With MACE-MPA-0 (machine-learned potential), we obtain for monoclinic Ti₃NbCo₄Si₄ in Pm a mean atomic volume of 14.5 Å³/atom. With SCAN+rVV10, we obtain for a Sb atom occupying a Se lattice site (Sb_Se) in orthorhombic strontium selenite (SrSeO₃) in Pnma (25% Sb substitution) (remark: doubtful) a M_tot per cell of 0.200 μB and a largest atomic spin magnetic moment of 0.042 μB. With vdW-DF2, we obtain for neutral interstitial S (Sᵢ) in triclinic CaSb₂S₄ in P1 (supercell size: 28 atoms, reference: pure elements) a defect formation energy of 0.44 eV. With DFT-PBEsol, we obtain for the (110) surface of tetragonal Fe₂GeSi in P4/mmm (film 9.9 angstroms in thickness) a mean distance to the closest neighbouring atom of 2.366 angstrom, a film thickness (nucleus to nucleus) of 8.460 angstrom and a shortest interatomic distance d_min of 2.332 angstrom. With hybrid DFT (HSE06), we obtain for the (10-10) surface of Y6PdBi2 in P-62m (14.5 Å film) (remark: doubtful: it includes the strain energy of another functional's geometry) an E_surf of 0.79 J m⁻². With GW (G0W0@r2SCAN), we obtain for a neutral Sb-on-In antisite in InAl3P2Sb2 in P3m1 (32-atom cell) a theoretical widest gap in the density of states around EF of 0.466 eV and a theoretical energy gap between occupied and unoccupied states of 0.466 eV. With hybrid DFT (HSE06), we obtain for monoclinic Sn₃Ge₄S₃Te₄ in Cm a theoretical widest gap in the density of states around EF of 0.648 eV and a theoretical energy gap between occupied and unoccupied states of 0.648 eV. Calculations on tetragonal indium bismuthide (InBi) in I4/m with DFT (LDA) yield a D(E) averaged from about 0.4 eV below to about 0.4 eV above EF of 0.496 states/eV per atom. With SevenNet-0+D3(BJ) (machine-learned potential), we obtain for a neutral Se vacancy (site 5 of 7) in Hf3Sn2S3Se7 in P3m1 (45-atom cell, from the pure elements) a defect formation energy of 1.07 eV. With r2SCAN+D3(BJ), we obtain for an As atom occupying a S lattice site (As_S) (site 2 of 3) in triclinic Pt₄S₃Se₄Te in P1 (1 out of 6) a lattice constant a of 3.721 angstrom, a unit-cell edge length b of 6.426 angstrom, a length of lattice vector c of 10.87 angstrom, a mean distance between the dopant and its 3 nearest neighbours of 2.511 angstrom and a volume change per atom of -2.009 %. Calculations on a Sc atom occupying an In lattice site (Sc_In) in cubic La₆In₂CO in Fm3̄m (1 out of 8) with r2SCAN+rVV10 yield a D(E) averaged from about 0.4 eV below to about 0.4 eV above EF of 0.653 states/eV per atom. Calculations on a neutral Sb-on-Ga antisite (4-fold site) in Sr2Pt4Ga3Sb in P-4m2 (30-atom cell) with DFT (r2SCAN) yield a mean outward NN displacement Δr around the defect of 0.093 angstrom and a maximum change in position of a host atom of 0.101 angstrom. With hybrid DFT (HSE06), we obtain for the (100) surface of monoclinic Tc₂P₃ in C2/m (film 5.1 angstroms in thickness) a D(E) averaged from about 0.2 eV below to about 0.2 eV above EF of 0.447 states/eV per atom. With PET-OMAD-S (machine-learned potential), we obtain for orthorhombic Sr₂AgZn in Amm2 a compression modulus of 27 GPa. Calculations on Si substituting for Ga in Mn4Co5Ga in P4/mmm (1 in 4) with DFT-PBEsol yield a D(E) averaged from about 0.4 eV below to about 0.4 eV above EF of 0.777 states/eV per atom, a spin polarization near the Fermi level of 71.63 %, a M_tot per cell of 65.5 μB and a largest atomic spin magnetic moment of 2.822 μB. Calculations on the (100) surface of tetragonal CrPd₄Au₄ in I4/mmm (film 8.4 angstroms in thickness) with DFT (r2SCAN) (remark: not the ground state) yield a D(E) averaged from about 0.2 eV below to about 0.2 eV above EF of 0.696 states/eV per atom, a spin polarization near the Fermi level of 37.42 % and a largest atomic spin magnetic moment of 3.571 μB. Calculations on tetragonal Zr₄FeGa in P4/mcc with r2SCAN+rVV10 yield a D(E) averaged from about 0.4 eV below to about 0.4 eV above EF of 1.109 states/eV per atom. Calculations on an Au atom occupying a Mg lattice site (Au_Mg) in tetragonal magnesium acetylide (MgC₂) in P4₂/mnm (12.5% Au substitution) with DFT (LDA) (remark: doubtful) yield a M_tot per cell of 0.003 μB and a largest atomic spin magnetic moment of 0.001 μB. With WC, we obtain for the (010) surface of monoclinic NiCu₂Al₂ in Cm (film 7.1 angstroms in thickness) (remark: doubtful) a D(E) averaged from about 0.2 eV below to about 0.2 eV above EF of 0.331 states/eV per atom. Calculations on a neutral Pd vacancy (V_Pd) (site 2 of 4) in monoclinic Pd₇Cu₃ in C2/m (30 atoms/cell) with DFT (LDA) yield a D(E) averaged from about 0.4 eV below to about 0.4 eV above EF of 1.071 states/eV per atom. In experiments on MnAuSb (F-43m), the volume is 21.58 Å³/atom (diffraction). Calculations on cubic MnAuSb in F4̄3m with LAK yield a mean atomic volume of 23.3 Å³/atom. With GFN1-xTB (tight binding), we obtain for Ge2Si7C in Imm2 a compression modulus of 99 GPa. Calculations on a neutral Cu vacancy (site 2 of 2) in CaPd6Cu6 in C2/m (26-atom cell) with r2SCAN+SOC yield a D(E) averaged from about 0.4 eV below to about 0.4 eV above EF of 0.419 states/eV per atom. With hybrid DFT (HSE06), we obtain for a Li atom occupying a Nb lattice site (Li_Nb) (7-fold site) in tetragonal Nb₅Se₄ in I4/m (1 out of 15) a D(E) averaged from about 0.4 eV below to about 0.4 eV above EF of 0.338 states/eV per atom. Calculations on the (100) surface of orthorhombic HfTi₂C in Cmmm (film 6.9 angstroms in thickness) with mBEEF yield an electron work function of 4.09 eV. With PBEsol+DMFT, we obtain for a Ga atom occupying an Al lattice site (Ga_Al) in rhombohedral chromium aluminum carbide (Cr₂AlC) in R3̄m (1 out of 7) a largest screened d-shell local moment in the paramagnetic phase of 0.516 μB and a largest instantaneous d-shell moment m_inst of 1.971 μB. Calculations on a vanadium atom occupying a Ti lattice site in a sheet of HfTi₂Te₆ (1 out of 8) with DFT (r2SCAN) (remark: doubtful: the moment doesn't fit the electron count, so bands are partly filled on this k-mesh) yield a M_tot per cell of 2.692 μB and a largest atomic spin magnetic moment of 2.265 μB. Calculations on the (100) surface of tetragonal MoPtNi₂ in I4̄m2 (film 3.6 angstroms in thickness) with DFT-PBEsol yield a theoretical band gap Eg of 0.00 eV. Calculations on Ni3RhAg2Cu6 in I4mm with DFT-PBEsol yield a D(E) averaged from about 0.4 eV below to about 0.4 eV above EF of 1.097 states/eV per atom, a spin polarization near the Fermi level of -17.83 %, a largest atomic spin magnetic moment of 0.330 μB and an alloy formation enthalpy from the P4/mmm parent compounds Rh₂AgCu₃ and Ni₂AgCu₃ of 3.414 meV per atom. With r2SCAN+rVV10, we obtain for a 2D sheet of trigonal Hf₃S₂SeTe₃ in P31m (2-layer stack) an electron affinity χ of 4.73 eV. Calculations on a Zn atom occupying a Cu lattice site (Zn_Cu) in monoclinic Ba₂ThCu₂S₅ in C2/m (1 out of 6) with DFT (r2SCAN) yield a lattice constant a of 13.68 angstrom, a unit-cell edge length b of 4.108 angstrom, a length of lattice vector c of 9.464 angstrom, a mean distance between the dopant and its 4 nearest neighbours of 2.356 angstrom and a volume change per atom of -0.103 %. Calculations on Mn5Cr3Co4Ge4 in P-43m with DFT (r2SCAN) yield a net spin moment of 1.93 μB per atom.